Simulation summary

| Crystal | Space group | Case | experimental value | Method | Remark | Result |
|---|---|---|---|---|---|---|
| In2SbP | P-4m2 | - | - | DFT-PBEsol | - | Hill shear modulus 24.60 GPa; VRH Young's modulus 63.82 GPa; maximum zone-centre vibrational frequency of the computational cell 283.8 cm^-1; mixing energy relative to InP and InSb in the F-43m structure 49.33 meV per atom; Poisson's ratio νH in the Hill approximation 0.297; longitudinal acoustic velocity (polycrystalline average) 4.000 km/s |
| CdMgSe2 | R-3m | - | - | DFT-PBEsol | - | Hill shear modulus 36.44 GPa; VRH Young's modulus 92.79 GPa; elastic tensor component C11 117.9 GPa; elastic tensor component C12 41.30 GPa; elastic tensor component C13 45.41 GPa |
| Ba2NCl | R-3m | - | - | DFT-PBEsol | - | Hill shear modulus 20.56 GPa; VRH Young's modulus 53.69 GPa; elastic tensor component C11 71.23 GPa; elastic tensor component C12 30.86 GPa; elastic tensor component C13 32.20 GPa |
| rock-salt calcium oxide | - | at 12 GPa | CaO (B1, Fm-3m) at ambient pressure: C12 57.67 GPa; CaO (Fm-3m) at ambient pressure: Young's modulus 200 GPa (ceramic), C11 219.4 GPa (Brillouin scattering), C44 80.03 GPa (single crystal, 300 K, resonant ultrasound spectroscopy), Poisson's ratio 0.21 (isotropic average of measured elastic constants); CaO (cubic, Fm-3m) at ambient pressure: shear modulus 81.2 GPa | PET-OMAD-S (machine-learned potential) | - | Hill shear modulus 88.18 GPa; VRH Young's modulus 223.1 GPa; elastic tensor component C11 330.1 GPa; elastic tensor component C12 72.61 GPa; elastic tensor component C44 68.15 GPa; Poisson's ratio νH in the Hill approximation 0.265 |
| rock-salt rubidium fluoride | - | at 3 GPa | RbF (NaCl structure, Fm-3m) at ambient pressure: shear modulus 12.84 GPa (polycrystal, 298 K, Voigt-Reuss-Hill average of single-crystal constants, from single-crystal elastic constants), Young's modulus 33.35 GPa (polycrystal, 298 K, Voigt-Reuss-Hill average of single-crystal constants, from single-crystal elastic constants), C44 9.25 GPa (single crystal, 298 K, adiabatic, ultrasonic); RbF (NaCl type, Fm-3m) at ambient pressure: C11 55.09 GPa (single crystal, 300 K); RbF (rock salt, Fm-3m) at ambient pressure: C12 12.5 GPa (single crystal) | DFT-PBE | - | Hill shear modulus 15.64 GPa; VRH Young's modulus 41.41 GPa; elastic tensor component C11 82.05 GPa; elastic tensor component C12 17.88 GPa; elastic tensor component C44 9.23 GPa |
| NaGe3 | Pm-3m | - | - | DFT-PBEsol | - | Hill shear modulus 18.67 GPa; VRH Young's modulus 50.38 GPa; elastic tensor component C11 77.52 GPa; elastic tensor component C12 45.01 GPa; elastic tensor component C44 20.47 GPa; Poisson's ratio νH in the Hill approximation 0.350 |
| wurtzite boron phosphide | P63mc | at 4 GPa | BP (F-43m) at ambient pressure: shear modulus 136 GPa, Young's modulus 362 GPa (polycrystal, nanoindentation) | PET-OMAD-S (machine-learned potential) | - | Hill shear modulus 139.5 GPa; VRH Young's modulus 332.7 GPa; elastic tensor component C11 376.5 GPa; elastic tensor component C12 95.38 GPa; elastic tensor component C13 59.75 GPa; elastic tensor component C33 440.5 GPa |
| AlCuTi2 | I4/mmm | - | - | EAM (force field) | - | Hill shear modulus 33.82 GPa; VRH Young's modulus 91.32 GPa; elastic tensor component C11 131.4 GPa; elastic tensor component C12 92.05 GPa; elastic tensor component C13 90.68 GPa; elastic tensor component C33 110.6 GPa |
| vacancy-ordered double perovskite Cs2PbCl6 | Fm-3m | - | - | DFT-PBEsol | - | Hill shear modulus 5.87 GPa; VRH Young's modulus 14.94 GPa; elastic tensor component C11 16.70 GPa; elastic tensor component C12 8.13 GPa; elastic tensor component C44 7.24 GPa |
| InSc2YN4 | Cmmm | - | - | DFT-PBEsol | - | Hill shear modulus 119.0 GPa; VRH Young's modulus 295.7 GPa; Poisson's ratio νH in the Hill approximation 0.242; longitudinal acoustic velocity (polycrystalline average) 7.718 km/s; vt (polycrystal) 4.503 km/s |
| delafossite CuInO2 | R-3m | at 1.5 GPa | - | DFT-PBEsol | - | Hill shear modulus 36.66 GPa; VRH Young's modulus 101.3 GPa; elastic tensor component C11 186.3 GPa; elastic tensor component C12 83.31 GPa; elastic tensor component C13 116.9 GPa |
| A15 trivanadium silicide | - | - | Young's modulus 213 GPa (ultrasonic), Poisson's ratio 0.298, longitudinal speed of sound 7.12 km/s (by ultrasound), transverse speed of sound 3.819 km/s (ultrasonic), Debye temperature 530 K | DFT-PBEsol | doubtful | Hill shear modulus 41.97 GPa; VRH Young's modulus 118.0 GPa; Poisson's ratio νH in the Hill approximation 0.406; longitudinal acoustic velocity (polycrystalline average) 6.659 km/s; vt (polycrystal) 2.651 km/s; Debye temperature from elastic wave velocities 384.5 K |